Computed values

compound & space group & case & functional & remark & result & measured \\
\hline
MgCdAl4O8 & F-43m & neutral vacant oxygen site (next to 3 Al and 1 Mg), 28-atom cell & r²SCAN & - & mean outward shift of the defect site's first shell of neighbours -0.015 Å; largest shift of a host atom 0.115 Å & - \\
SnGe2N4 (010) surface & P2_1/m & 4.8 Å film & PBE & doubtful: the gap is so narrow that the bands may be crossed or inverted & calculated smallest direct gap 0.106 eV & - \\
ZrTiN2 & Cmmm & - & PBEsol & - & density of states within about 0.4 eV of the Fermi level 0.381 states/eV per atom & - \\
Rh3Si2 & P-3m1 & - & PBE & - & calculated band gap 0.00 eV & - \\
Ba2TiNbS6 & P-3m1 & - & r²SCAN & doubtful: the average over energy may be far from the value at the Fermi level itself, and can even change the other way & density of states within about 0.4 eV of the Fermi level 0.112 states/eV per atom & - \\
Si3Ge & P-4m2 & - & revTPSS & - & volume 20.8 Å³/atom & - \\
YLu2F9 & P-3m1 & - & PBEsol & - & lattice constant a 3.844 Å; lattice constant c 12.73 Å & - \\
Al2CO & P-6m2 & P substituting for C, 1 in 8 & PBE0 & doubtful & calculated widest gap near the Fermi level 1.354 eV & - \\
RbWN2F & P4/mmm & - & PBEsol & - & bulk modulus 165 GPa & - \\
Ge2Sb2Te5 & Cm & lead substituting for antimony (site 1 of 2), 1 in 8 & r²SCAN & doubtful & substitution energy -0.45 eV & - \\
Co3Pd2 & C2/m & - & PBEsol & - & lattice constant a 8.176 Å; lattice constant b 3.655 Å; lattice constant c 5.739 Å; density 10.58 g/cm³; mean distance to the nearest neighbour 2.493 Å; β of the conventional cell 134.5 ° & - \\
Zn4SSeTe2 & Amm2 & - & r²SCAN & - & formation energy -0.70 eV/atom & - \\
CdHgAsI (11-20) surface & R3m & 6.9 Å film & PET-OMAD-S (machine-learned potential) & - & surface energy 0.19 J/m2 & - \\
SrAg2Si2 & I4/mmm & - & SevenNet-0 (machine-learned potential) & - & volume 20.7 Å³/atom & volume 20.11 Å³/atom (diffraction) \\
InAlSb2 & Cm & - & PET-OMat-S (machine-learned potential) & - & formation energy 0.04 eV/atom & - \\
La3Al11 & C2/m & neutral vacant aluminum site (10-fold site), 28-atom cell & PBEsol & - & density of states within about 0.4 eV of the Fermi level 0.367 states/eV per atom & - \\
CoNiI4 & C2/m & - & rev-vdW-DF2 & - & formation energy -0.37 eV/atom & - \\
YNiC2 & Amm2 & - & LDA & - & density of states within about 0.2 eV of the Fermi level 0.328 states/eV per atom; mean Fermi velocity 3.498 10⁵ m/s & - \\
TiCoSi & P-62m & - & PBEsol & - & density of states within about 0.4 eV of the Fermi level 0.704 states/eV per atom & - \\
Si5GeN8 & R-3m & - & HSE06@PBE & - & calculated band gap 3.63 eV & - \\
Mo & Im-3m & Re substituting for Mo, 1 in 32 & PBE & - & substitution energy 0.10 eV & - \\
Y2Sc3InN6 & Cm & - & PBEsol & - & mean distance from Y to its 6 nearest neighbours 2.347 Å & - \\
GdCo4Ni & Cmmm & - & PBEsol & - & formation energy -0.10 eV/atom & - \\
GaAl3P3As & Cm & under -1% of biaxial strain in the (001) plane (on the ordered crystal's own axes) & r²SCAN & - & calculated widest gap near the Fermi level 1.679 eV; calculated gap between filled and empty levels 1.679 eV & - \\